Computed values

crystal & symmetry & case & method & remark & result & measured \\
\hline
Zn2SiO4 & I-42m & - & HSE06+BSE & - & binding energy of the first direct exciton 0.542 eV; lowest bright exciton energy 4.586 eV; refractive index n at 589 nm with electron-hole interaction 1.758 & Zn2SiO4 (willemite, R-3): refractive index 1.69 (at 589 nm) \\
Ca2IrH5 & I4mm & - & DFT-LDA & - & E_f -0.88 eV per atom & - \\
CuCd & Pnma & - & r2SCAN meta-GGA & - & E_f 0.07 eV per atom & - \\
Ge3As4 & P-43m & - & DFT (PBEsol) & - & V/N 22.7 Å³ per atom & - \\
Pb4CdS5 & R-3m & - & B1WC & - & calculated energy band gap 0.99 eV & - \\
KScO2 & P6_3/mmc & - & r2SCAN+D3(BJ)-ATM & without LO-TO splitting & maximum zone-center phonon frequency (no LO-TO splitting) 619 1/cm & - \\
IrCu2Al & I4/mmm & - & DFT (PBEsol) & - & lowest q = 0 optical phonon frequency ν_opt (minus sign if imaginary) 142.1 1/cm & - \\
InGa3P3Sb & P3m1 & +1.6% biaxial (11-20) strain at constant perpendicular cell length & HSE06 hybrid DFT & - & calculated lowest direct band-gap energy E_dir 0.252 eV; E_strain 6.676 meV per atom; mean in-plane normal stress in the tension-positive convention 2.781 GPa & - \\
CsRb2KS2 & P-4m2 & +3.6% uniaxial strain along [100], other dimensions held & DSH & - & calculated lowest direct band-gap energy E_dir 4.354 eV & - \\
TaTi2Al4 & I4/mmm & - & DFT (PBEsol) & - & bulk resistivity at room temperature 37.6 micro-ohm cm & - \\
KCl & P6_3/mmc & - & DFT-LDA & - & V/N 35.2 Å³ per atom & KCl (Fm-3m): volume 30.94 Å³/atom (diffraction) \\
AgAlSiTeSe3 & P1 & - & HSE06 hybrid DFT & - & calculated energy band gap 2.70 eV & - \\